Simulation summary

AuAlSnS4 (I-4) was studied in optB86b-vdW, where its computed smallest direct gap equals 1.014 eV.
In3Ga2P2Sb3 (C2) (biaxially strained by +1.6% in the (010) plane) was studied in r2SCAN+D3(BJ), where its computed smallest direct gap equals 0.506 eV.
BeCd2O3 (Imm2) was studied in PBEsol+D3(BJ), where its computed smallest direct gap equals 0.440 eV.
LaHF2 (R3m) was studied in M08-SO, where its computed smallest direct gap equals 8.621 eV.
Within hybrid DFT (HSE06), InGaAl2P4 (P-4m2) is found to have a computed smallest direct gap of 2.380 eV.
Cs3KRb2Au3Cl3 (Cm) was studied in hybrid DFT (HSE06), where its computed smallest direct gap equals 3.352 eV.
Within ωB97X, Au4H4SeS3 (Cm) (biaxially strained by -2.4% in the (100) plane) is found to have a computed smallest direct gap of 6.203 eV.
SrZnAl2O5 (C2) was studied in hybrid DFT (HSE06), where its computed smallest direct gap equals 4.676 eV.
Within hybrid DFT (HSE06), Ba2CN2O (R-3m) (in the unit cell of Sr2CN2O) is found to have a computed smallest direct gap of 3.767 eV.
Within DFT (r2SCAN), AgCNS (R3m) (uniaxial strain ε = +0.5% along [1-100]) is found to have a computed smallest direct gap of 3.000 eV.
Within hybrid DFT (HSE06), BeCd2Zn2Te5 (Imm2) is found to have a computed smallest direct gap of 2.084 eV.
Within optB88-vdW, Pb4Cd2S3Se3 (C2/m) is found to have a computed smallest direct gap of 0.928 eV.
PtPdSe4 (P21/c) (biaxially strained by +1.5% in the (001) plane) was studied in M06-2X, where its computed smallest direct gap equals 3.777 eV.
PbAl2S4 (I422) was studied in HISS, where its computed smallest direct gap equals 3.658 eV, its hole mass (harmonic mean over directions) equals 1.036 m_e, its shear modulus (Hill average) equals 24.65 GPa, its Young's modulus (Hill average) equals 62.48 GPa, its elastic constant C11 equals 63.42 GPa and its elastic constant C12 equals 31.38 GPa.
Sr3CaSe8 (P2) was studied in hybrid DFT (HSE06), where its computed smallest direct gap equals 1.473 eV.
BiSbSe3 (P21/m) was studied in hybrid DFT (HSE06), where its computed smallest direct gap equals 1.012 eV.
RbMgAs3O6 (R3) was studied in DD-r2SCANH, where its computed smallest direct gap equals 6.657 eV.
Within r2SCAN+D3(BJ), KNa2PO3S (Cm) is found to have a computed smallest direct gap of 4.958 eV.
Within hybrid DFT (HSE06), Li3Tl2Br5 (C2/m) (+1% equibiaxial strain in (001), other strain components zero) is found to have a computed smallest direct gap of 4.300 eV.
Within TPSS, AgCu2PS4 (I-42m) is found to have a computed smallest direct gap of 1.431 eV.
Within hybrid DFT (HSE06), spinel magnesium scandium selenide is found to have a computed smallest direct gap of 2.035 eV. In the lab, it shows a band gap of 2.3 eV (powder, optical absorption).
Within hybrid DFT (HSE06), Pb2ZnSe2Te (P-3m1) is found to have a computed smallest direct gap of 0.925 eV.
Within hybrid DFT (HSE06), CsRbLi4BiSb (Pmm2) (under 2 GPa pressure) is found to have a computed smallest direct gap of 1.238 eV.
Within B3PW91, RbCdInBr6 (P312) is found to have a computed smallest direct gap of 4.180 eV.